WAg2Cu in I4/mmm, tetragonal by r²SCAN+SOC → volume 15.3 Å³/atom
SrCu2SiS4 in I-42m, tetragonal, (001) in-plane biaxial strain of +3.6%, no out-of-plane cell relaxation by r²SCAN (remark: without LO-TO splitting) → highest zone-center phonon 486 cm-1
TaGeSi in F222, orthorhombic by HISS → density of states within about 0.2 eV of the Fermi level 0.193 states/eV per atom
PbI2 in Cmc2_1, orthorhombic by rVV10 → volume 42.8 Å³/atom [experiment: PbI2 (R-3m): volume = 41.84 Å³/atom (diffraction)]
fct FePt, under 3 GPa by WC → magnetic moment 1.62 μB/atom [experiment: FePt (P4/mmm) at ambient pressure: net moment = 1.7 μB/atom]
V3Cu4 in P6/mmm, hexagonal by PET-MAD-S 1.6 (machine-learned potential) → volume 12.7 Å³/atom
Cd4SSe2Te in R3m, +2% biaxial strain in the (10-10) plane, other dimensions held by Stillinger-Weber (force field) → lowest optical phonon at the zone centre (negative if imaginary) 43.88 cm⁻¹
TaP in I4_1md, tetragonal, -3.6% uniaxial strain parallel to [001] by optB88-vdW → lowest optical phonon at the zone centre (negative if imaginary) 139.5 cm⁻¹
Pd3Cu2Ge in Cmmm, orthorhombic by r²SCAN → volume 13.7 Å³/atom
CsBi2F7 in Cmmm, orthorhombic, +1.5% strain along the [001] axis, no transverse cell relaxation by GGA-PBEsol (remark: without LO-TO splitting) → highest zone-center phonon 443 cm-1
InGaScP3 in P6_3mc, hexagonal by r²SCAN → lowest optical phonon at the zone centre (negative if imaginary) 23.23 cm⁻¹
Mg4Sb5As3 in P1, triclinic by PET-OMat-S (machine-learned potential) → formation energy -0.17 eV/atom